Calculated properties

Calculations on Ta7Te4 (space group I-4m2) with DFT (PBE) yield a net moment of 0.00 μB/atom.
With r2SCAN meta-GGA, we obtain for W₅CoC₆ (space group P-62m, #189) a volume of 10.2 Å³/atom.
Calculations on Na₈Cd₃S₇ (space group R3, #146) with r2SCAN meta-GGA yield a density of 2.83 g/cm³, an energy above competing phases of 58 meV/atom and a cohesive energy of 2.89 eV/atom.
Calculations on V₆Pd (space group Cmmm, #65) with DFT (PBE) yield a net moment of 0.00 μB/atom.
With HSE06+D3, we obtain for LiAuS (space group Cmcm, #63) a volume of 18.2 Å³/atom. Experimentally, LiAuS (Fddd) has a volume of 18.69 Å³/atom (153 K, diffraction).
Calculations on VCoB3 (space group Cmcm) with r2SCAN meta-GGA yield a volume of 7.7 Å³/atom. In the lab, it shows a volume of 7.95 Å³/atom (diffraction).
Calculations on beta-Mg2P2O7 (space group C2/m) with HSE06 hybrid DFT yield an energy of formation of -2.66 eV/atom.
With r2SCAN+U, we obtain for Mn₂UO₆ (space group P4₂/mnm, #136) a density of 6.67 g/cm³ and an energy above competing phases of -6 meV/atom.
Calculations on LiEu₂Ir (space group Fm-3m, #225) with r2SCAN meta-GGA yield a density of 9.13 g/cm³, an energy above competing phases of 49 meV/atom, a cohesive energy of 3.55 eV/atom and a states at Fermi level of 1.08 per eV per atom.
With r2SCAN meta-GGA, we obtain for Ar₂LuInF₆ (space group Fm-3m, #225) a density of 5.18 g/cm³, an energy above competing phases of 86 meV/atom and a cohesive energy of 4.00 eV/atom.
Calculations on Ba₃HfRe₂O₉ (space group Cmmm, #65) with r2SCAN meta-GGA yield a net moment of 0.00 μB/atom.
Calculations on LiVF₃ (space group P6₃22, #182) with r2SCAN+U yield a density of 3.41 g/cm³ and an energy above competing phases of 151 meV/atom.
With r2SCAN meta-GGA, we obtain for FeCr₄S₈ (space group F-43m, #216) a net moment of 0.48 μB/atom.
With r2SCAN meta-GGA, we obtain for TaNiBi (space group Pmma, #51) an energy of formation of -0.02 eV/atom.
With DFT (PBEsol), we obtain for TmTi₃Bi₄ (space group Fmmm, #69) an energy of formation of -0.45 eV/atom.
With DFT (PBE), we obtain for Tl₂AgCrF₆ (space group Fm-3m, #225) an energy of formation of -2.02 eV/atom.
With GW (G₀W₀@r2SCAN), we obtain for LaPS (space group Pnma, #62) (start: r²SCAN) a calculated band gap of 0.90 eV.
With r2SCAN+rVV10, we obtain for Ag₂Ba₂Se₃ (space group R-3m, #166) a density of 5.97 g/cm³ and a cohesive energy of 4.12 eV/atom.
Calculations on Na2AgBr3 (space group P-3m1) with HSE06 hybrid DFT yield a calculated band gap of 3.82 eV.
Calculations on RaSiO₂S (space group P2₁2₁2₁, #19) with an optimally tuned hybrid (PBE-based) yield a tuned share of exact exchange at short range of 41.3 % and a spread of the Wannier function that it's tuned on of 2.20 Å².
Calculations on V₃Rh₅ (space group Amm2, #38) with r2SCAN meta-GGA yield a shear modulus of 117 GPa and a Young's modulus of 304 GPa.
With r2SCAN with spin-orbit coupling in second variation, we obtain for AgFeF₄ (space group Cmcm, #63) an orbital moment of the most magnetic atom in r2SCAN of 0.012 μB.
Calculations on Cs3FeWO5 (space group Cmc21) with r2SCAN+U yield a density of 4.51 g/cm³ and an energy above competing phases of 108 meV/atom.
Calculations on Sb₂O₂S (space group I4/mmm, #139) with r2SCAN meta-GGA yield a calculated band gap of 0.38 eV.
With a test of r2SCAN's magnetic order (no splitting calculated), we obtain for Ba₂Mn₂As₂O (space group C2/m, #12) a mean altermagnetic splitting in HSE06 of 0.000 eV.
Calculations on RbLi₄NbO₅ (space group P-1, #2) with r2SCAN meta-GGA yield an energy of formation of -2.41 eV/atom.
Calculations on HSiBO3 (space group R3) with DD-r2SCANH yield a calculated band gap of 11.98 eV.
With r2SCAN meta-GGA, we obtain for YbMgGa (space group P-62m, #189) a bulk modulus of 49 GPa.
With DFT (PBE), we obtain for xenotime-type lutetium phosphate a volume of 11.8 Å³/atom. In experiments on it, the volume is 11.40 Å³/atom (diffraction).
With r2SCAN meta-GGA, we obtain for VPt (space group P4/mmm) a largest atomic moment of 1.10 μB, a magnetisation of 0.00 T, a size of the spin polarisation at Fermi level of 0.0 % and a lead of parallel spins over the best other order of -43 meV per magnetic atom.
Calculations on Sb₂TeSe₂ (space group R3m, #160) with r2SCAN+D4 yield a density of 6.01 g/cm³ and an energy above competing phases of 10 meV/atom.
With r2SCAN meta-GGA, we obtain for ordered Sc₀.₅In₀.₅N (space group Pmn2₁, #31) a volume of 14.9 Å³/atom.